DFT results

PBE gives TiZrHfY (Cm) an E_f of 0.13 eV per atom.

PBE gives the C54 titanium digermanide (1 0 0) surface (t_film = 6.3 Å) a work function Φ of 4.04 eV.

optB88-vdW gives a two-dimensional (2D) nanosheet of ordered W0.5Mo0.5TeS a work function Φ of 5.08 eV.

PBEsol predicts that an O_N center (site 2 of 2) in AlTi4N3 MAX phase (doped with 16.7% oxygen) has a theoretical E_LUMO − E_HOMO of 0.000 eV.

rVV10 gives W2Ta2S3Te5 (P3m1) an electronic DOS in a window of about ±0.4 eV centered on the Fermi energy of 0.527 states/eV per atom.

PBEsol gives the WGeSi (1 1 0) surface (I4mm) (t_film = 6.9 Å) a work function Φ of 4.43 eV.

PBE gives a sheet of Ga2TeSe (remark: doubtful) an ionization energy of 5.03 eV.

LDA gives the (1 0 1) face of Zr2Si (dizirconium silicide) (I4/mcm) (t_film = 10.3 Å) a work function Φ of 3.58 eV.

RPBE gives the hexagonal SnNi3 (0001) surface (t_film = 6.3 Å) (remark: doubtful) an electronic DOS in a window of about ±0.2 eV centered on the Fermi energy of 1.044 states/eV per atom.

r2SCAN+rVV10 gives L10 NiPt (P4/mmm) a volume of 13.0 Å3/atom.

PBEsol gives the (1 0 0) face of ScPO4 (scandium phosphate) (I-4) (t_film = 14.3 Å) an electron affinity χ of 4.02 eV.

LDA predicts that ordered Mg0.375Cd0.625S (Pm) has an E_f of -0.99 eV per atom.

PBEsol predicts that the AlGaInAs3 (11-20) surface (P3m1) (t_film = 10.3 Å) has an average nearest-neighbor distance of 2.477 Å, a slab thickness between the outermost nuclei of 9.115 Å and a shortest interatomic distance d_min of 2.430 Å.

optB88-vdW gives the CuPt-ordered GaAs0.5Sb0.5 (11-20) surface (t_film = 8.5 Å) a theoretical Eg of 0.79 eV. When bulk GaAs0.5Sb0.5 (alloy, F-43m) is measured, the band gap is 0.81 eV.

PBE gives the Ni3Pd2 (1 0 0) surface (C2/m) (t_film = 11.2 Å) an E_surf of 1.81 J/m².

PBE gives the (0 1 0) face of Ta2O5 (tantalum pentoxide) (Cmmm) (t_film = 13.0 Å) an ionization energy of 5.58 eV.

PBEsol predicts that a neutral V_Ir center in fcc iridium (27 atoms/cell) (remark: doubtful: the k-mesh, or the interpolation on it, may be too coarse) has an electronic DOS in a window of about ±0.4 eV centered on the Fermi energy of 0.990 states/eV per atom.

HSE06@PBE gives the (11-20) surface of wurtzite GaP (P63mc) (11.5 Å film) a theoretical Eg of 2.17 eV. Experimentally, GaP (wurtzite, P63mc) has a band gap of 2.13 eV (nanostructure, 4 K).

LDA predicts that the ordered MgSe0.75Te0.25 (0 1 0) surface (Cm) (t_film = 10.7 Å) (remark: doubtful: it includes the strain energy of another functional's geometry) has an E_surf of 0.55 J/m².

PBE gives the (100) surface of HfTiN2 (P4/nmm) (4.7 Å film) an E_surf of 2.69 J/m².

PET-OMAD-S (machine-learned potential) gives a neutral W_Si center (site 2 of 3) in Sn2WHfSi4O16 (P-4m2) (supercell size: 24 atoms, reference: pure elements) an E_form of 5.22 eV.

r2SCAN+rVV10 gives a Ta_Nb center in WC-type niobium nitride (P-6m2) (doped with 5.56% tantalum) an electronic DOS in a window of about ±0.4 eV centered on the Fermi energy of 0.097 states/eV per atom.

LDA gives Ni9PtMn2 (Cmmm) (remark: doubtful: it includes the strain energy of another functional's geometry) an E_f of -0.02 eV per atom.

RPBE gives the CdAg3 (0001) surface (P63/mmc) (t_film = 7.2 Å) a work function Φ of 4.21 eV.

LAK predicts that In substituting for Pd in Pt2Pd2GeSn (Pmmm) (25% In) (remark: doubtful: it relaxed to a cell whose proportions differ from the given one's by over 8%) has an electronic DOS in a window of about ±0.4 eV centered on the Fermi energy of 0.401 states/eV per atom.

LDA gives a sheet of Mo2TeS3 (Cm) (1 layer) (remark: doubtful) an electron affinity χ of 3.69 eV.

PBEsol gives GeS (R3m) an E_f of -0.28 eV per atom. In the lab, GeS (orthorhombic, Pnma) shows a formation enthalpy of -69 kJ/mol.

PBEsol predicts that the (110) surface of zinc-blende InSb (F-43m) (13.8 Å film) has an electron affinity χ of 4.02 eV. Experiment gives it an electron affinity of 4.59 eV (single crystal, (110) face, photoelectric threshold minus gap).

PBE gives the (11-20) face of LaLuO3 (lanthanum lutetium oxide) (P3m1) (t_film = 3.8 Å) an ionization energy of 4.59 eV.

PBE0 predicts that LaY2LuO6 (Pm) has a theoretical largest energy gap near the Fermi level of 6.259 eV and a theoretical E_LUMO − E_HOMO of 6.259 eV.

r2SCAN gives a N_O center (site 3 of 6) in ZnCuO2 (P3m1) (1 out of 18) a substitutional energy of 4.05 eV.

PET-OMAD-S (machine-learned potential) predicts that ordered BiSb0.25As0.75 (R3m) has a bulk modulus K of 42 GPa.